Calculated properties

| Formula | Symmetry | Case | Theory | Remark | Cell volume per atom [A^3/atom] | experimental value |
|---|---|---|---|---|---|---|
| Mg₂Pb₃S₄Se | Imm2 | biaxially strained by +2% in the (001) plane | PBEsol | - | 23.8 | - |
| Bi3SbTe6 | R3m | -1% biaxial strain in the (001) plane | GFN1-xTB (tight binding) | - | 30.0 | - |
| ZrSi | Cmmm | - | PBE | - | 18.2 | ZrSi (Cmcm): volume = 17.49 Å³/atom (diffraction) |
| FeRu₃Zn₂Pb₂ | I4mm | - | PBE | - | 16.3 | - |
| Nb₂AlC MAX phase | - | biaxially strained by -1.5% in the (0001) plane | PBE | - | 14.4 | - |
| Ru₂CoNiSi₈ | R3m | - | PET-OMat-S (machine-learned potential) | - | 14.2 | - |
| Al4PAs2Sb | Pmm2 | - | PET-MAD-S 1.6 (machine-learned potential) | - | 23.8 | - |
| half-Heusler NiMnSb | F-43m | at 10 GPa | SevenNet-0 (machine-learned potential) | - | 15.6 | NiMnSb (F-43m) at ambient pressure: volume = 17.16 Å³/atom (diffraction) |
| LaAlTe₃ | I4̄m2 | - | PBEsol | - | 36.1 | - |
| MoReTe₄ | P6̄m2 | - | rev-vdW-DF2 | - | 25.5 | - |
| ZrTiSi4 | F222 | - | LDA | - | 14.8 | - |
| Pb₂HfTiO₆ | P4mm | - | PBEsol | - | 13.2 | - |
| ordered Sn₀.₁₈₇₅Ge₀.₈₁₂₅ | P3m1 | - | PET-OMat-S (machine-learned potential) | - | 26.3 | - |
| ZnSiN₂ (zinc silicon nitride) | P3m1 | - | PBE | - | 10.8 | - |
| Sr2FeNbO6 | P4/mmm | - | r2SCAN | not the ground state | 12.6 | - |
| ordered Na₀.₅Li₂.₅P | P3m1 | biaxially strained by -1% in the (0001) plane | PET-OMAD-S (machine-learned potential) | - | 15.6 | - |
| ZnSn₃O₄ | P4mm | under an applied pressure of 3 GPa | PBE+D3(BJ) | - | 15.7 | - |
| Co₃NiSi₈ | Pm3̄m | under an applied pressure of 16 GPa | PBEsol | - | 11.8 | - |
| TiMo | Cmmm | +2% uniaxial deformation along [001] | EAM (force field) | doubtful: it relaxed to a cell whose proportions differ from the given one's by over 8% | 16.7 | - |
| ZrVW | Imma | -1.5% biaxial strain in the (001) plane | PET-MAD-S 1.6 (machine-learned potential) | - | 17.4 | - |
| B2 NiAl | Pm-3m | - | PW91 | - | 12.1 | volume = 11.96 Å³/atom (diffraction) |
| ordered Hf₀.₅Zr₀.₅As₂ | Pmn2₁ | biaxially strained by +1.5% in the (100) plane | LDA | - | 18.5 | - |
| FeCoSi | P-3m1 | +1.2% biaxial strain in the (0001) plane | PBE | - | 11.1 | - |
| ordered In₀.₂Ga₀.₈N | I4̄ | - | MACE-MPA-0 (machine-learned potential) | - | 12.4 | - |
| LaRu₃Si₂ | P6/mmm | biaxially strained by +1.2% in the (0001) plane | PET-OMAD-S (machine-learned potential) | - | 16.5 | unstrained LaRu3Si2 (P63/m): volume = 16.55 Å³/atom (diffraction) |
| LaNiBN | P4/nmm | - | r2SCAN | - | 13.0 | volume = 13.29 Å³/atom (diffraction) |
| cubic perovskite potassium magnesium fluoride | - | - | PBEsol | - | 12.7 | volume = 12.67 Å³/atom (diffraction) |
| PbZrO₃ (PZO) | Amm2 | biaxially strained by -0.8% in the (010) plane | r2SCAN | - | 14.5 | unstrained PbZrO3 (Amm2): volume = 14.36 Å³/atom (diffraction) |
| CsBrF | I4/mmm | - | PBEsol | - | 29.9 | - |
| HfTiZr₂O₈ | I4̄2m | +1.5% uniaxial deformation along [001] | PBE | - | 11.3 | - |
| Cr2Nb4C3 | P-3m1 | - | r2SCAN | - | 12.9 | - |
| cubic perovskite potassium manganese fluoride | - | - | MACE-MPA-0 (machine-learned potential) | not the ground state | 15.6 | volume = 14.65 Å³/atom (293 K, diffraction) |